Computed values

| Crystal | Space group | Functional | Result | measured |
|---|---|---|---|---|
| LiTl2CuTe2 (lithium thallium copper telluride) | Ibam | HSE | theoretical least direct gap 1.00 eV; theoretical band gap with spin-orbit coupling 0.78 eV; theoretical least direct gap with spin-orbit coupling 0.86 eV | - |
| Tl3B3Se10 | P-1 | HSE | theoretical least direct gap 2.18 eV; theoretical band gap with spin-orbit coupling 2.03 eV; theoretical least direct gap with spin-orbit coupling 2.07 eV | - |
| RbPbAsO4 | P21/m | HSE | theoretical least direct gap 4.64 eV; theoretical band gap with spin-orbit coupling 4.45 eV; theoretical least direct gap with spin-orbit coupling 4.45 eV | - |
| Cs3UNp2Se6 (cesium uranium neptunium selenide) | C2/m | HSE | theoretical least direct gap 0.98 eV | - |
| Gd2O2Se | P-3m1 | HSE | theoretical least direct gap 3.36 eV | band gap = 3.6 eV (powder) |
| Y2Pa2Se7 (yttrium protactinium selenide) | Imm2 | HSE | theoretical least direct gap 0.46 eV | - |
| GdScH2Br4 | P-6m2 | HSE | theoretical least direct gap 3.72 eV | - |
| BiTa(P2O7)2 | P2_1/c | HSE | theoretical least direct gap 4.67 eV; theoretical band gap with spin-orbit coupling 4.52 eV; theoretical least direct gap with spin-orbit coupling 4.59 eV | - |